First-principles data

According to LDA, Cd3B2Si3C2 (P-6m2) (remark: doubtful: it includes the strain energy of another functional's geometry) has an E_form of 0.76 eV per atom.
At the PBE level, Ti3HfCN3 (Amm2) shows a N(E) within ~0.2 eV of E_F of 0.378 states/eV per atom.
At the PBE level, HfNbN2 (P-6m2) shows an average volume per atom of 11.2 Å³/atom.
According to PBEsol, Sn2P (I41/amd) ((001)-plane biaxial strain: +1.5%) has an average volume per atom of 23.2 Å³/atom.
According to PBE+D3(BJ), KYInTaO6 (P4mm) (with the lattice vectors of KYBiTaO6) has a calculated smallest direct gap of 2.184 eV.
According to LDA, a two-dimensional (2D) nanosheet of hafnium silicon telluride (HfSiTe) has an electron work function of 4.92 eV.
According to rev-vdW-DF2, Pb4S2SeTe (Pm) ((100)-plane biaxial strain: +1.5%) has a unit-cell parameter a of 4.327 Å, a unit-cell parameter b of 4.422 Å, a c-axis length of 12.58 Å, a theoretical density of 7.585 g/cm³, an average nearest-neighbour interatomic distance of 2.927 Å and a d_min(S–first shell) of 2.833 Å.
According to PBE+D4, monoclinic sodium hydroxide ((001)-plane biaxial strain: -1%) (remark: doubtful) has a direction-averaged hole mass m_h (harmonic mean) of 1.350 m_0.
According to r2SCAN, ordered Sn0.25Ge0.75S (C2/m) has a d_min(Ge–first shell) of 2.491 Å and a d_max from Ge to its first coordination shell of 3.069 Å.
At the GW (G0W0@PBEsol) level, otavite (cadmium carbonate) (R-3c) shows a calculated smallest direct gap of 5.537 eV.
At the rev-vdW-DF2 level, VGe2Sb (P3m1) (pressure: 2 GPa) shows a N(E) within ~0.4 eV of E_F of 0.719 states/eV per atom.
At the PET-OMAD-S (machine-learned potential) level, hcp hafnium ((10-10)-plane biaxial strain: -1.5%) shows an average volume per atom of 21.3 Å³/atom. In experiments on unstrained Hf (P63/mmc), the volume is 22.35 Å³/atom (diffraction).
According to PBEsol, Cs4Au6S5 (P31m) has a unit-cell parameter a of 10.26 Å, a c-axis length of 5.334 Å, a theoretical density of 6.402 g/cm³ and an average nearest-neighbour interatomic distance of 2.633 Å. In the lab, it shows a = 10.243 Å (single crystal, single-crystal X-ray diffraction).
At the PBE+D3(BJ) level, InGa2AlO6 (R3) (ordered R3 structure with 100% unlike-atom pairs) shows a calculated band gap of 2.40 eV.
According to PET-OMat-S (machine-learned potential), WC-type MoN (P-6m2) (-1.5% biaxial strain in the (0001) plane) (remark: without LO-TO splitting) has a highest-frequency Γ mode without LO–TO splitting of 447 1/cm.
According to PBE+U, Eu3Ni6Ga2 (Im-3m) has an average volume per atom of 17.1 Å³/atom.